Simulation summary

rSCAN run on SrFeAlSe4 (No. 125), under an applied pressure of 1 GPa finished: maximum site-projected spin moment = 3.736 μB
HSE06+D3(BJ) run on VSnSe3Te (No. 6) finished: maximum site-projected spin moment = 1.837 μB
r2SCAN+rVV10 run on Cs2KCrF6 (Fm-3m) finished: maximum site-projected spin moment = 2.546 μB
HSE06 run on Cu4As6N12O (I-43m), at 3 GPa finished: maximum site-projected spin moment = 0.548 μB
r2SCAN run on CsFeI3 (No. 194), opposite spins on successive (0001) layers finished: maximum site-projected spin moment = 3.573 μB
HSE06+D3(BJ) run on Mo3VS8 (No. 187), +0.75% (0001) biaxial strain finished: maximum site-projected spin moment = 1.128 μB
HSE06 run on Mn3AsCl2Br (No. 6) finished: maximum site-projected spin moment = 4.544 μB
revTPSS run on K2MoOCl5 (I4mm), -1% uniaxial strain along [100] finished: maximum site-projected spin moment = 0.844 μB
PBE+U run on Eu3Si6N4O9 (No. 143) finished: maximum site-projected spin moment = 6.740 μB
mBEEF run on AmOCl (No. 129), +0.75% [110] uniaxial strain finished: maximum site-projected spin moment = 6.140 μB
TASK run on RbCrSe2O8 (No. 147) finished: maximum site-projected spin moment = 3.030 μB
r2SCAN run on CdCoF5 (No. 71) finished: maximum site-projected spin moment = 3.264 μB
TASK run on Pu2O2Se (P-3m1) finished: maximum site-projected spin moment = 5.106 μB
HSE06 run on CsCrAs2S7 (No. 5) (remark: not the ground state) finished: maximum site-projected spin moment = 2.942 μB
PBEsol run on CuMnO2 (No. 2), -1% (001) biaxial strain finished: maximum site-projected spin moment = 3.454 μB, strain-induced change in total energy = 1.495 meV atom⁻¹, mean biaxial stress (tension positive) = -1.865 GPa [lab value: unstrained CuMnO2 (triclinic low-temperature crednerite (C-1 setting), P-1): ordered moment = 3.03 μB (for Mn, 4 K, neutron powder diffraction)]
HSE06 run on Hf2TiIrO8 (No. 12), -4.5% (001) biaxial strain finished: maximum site-projected spin moment = 0.719 μB
r2SCAN run on CuS2O7 (P-1) finished: maximum site-projected spin moment = 0.736 μB
B3LYP run on AgMnInTe3 (No. 8), magnetic ordering: UUD finished: maximum site-projected spin moment = 4.311 μB, energy relative to the ferromagnetically initialized state = -47.15 meV per Mn atom
AM05 run on NiCu2Mn2O6 (No. 146) finished: maximum site-projected spin moment = 2.620 μB
PBEsol+U run on Sr2CuCrO3S (Pmmn), spins 90° spiral finished: maximum site-projected spin moment = 2.325 μB, E − E(FM start) = 5.970 meV per Cr atom
MVS run on Cr2Se2ClI (No. 25), +2% (001) biaxial strain finished: maximum site-projected spin moment = 3.285 μB
rVV10 run on C6H14Cl4CoSb2 (P21/c) finished: maximum site-projected spin moment = 2.422 μB
HISS run on alpha-O (C2/m), +2% uniaxial strain along [010], other dimensions held finished: maximum site-projected spin moment = 0.661 μB
BLYP run on TiMnRuAl (No. 216), ↑↑↓↓ finished: maximum site-projected spin moment = 1.802 μB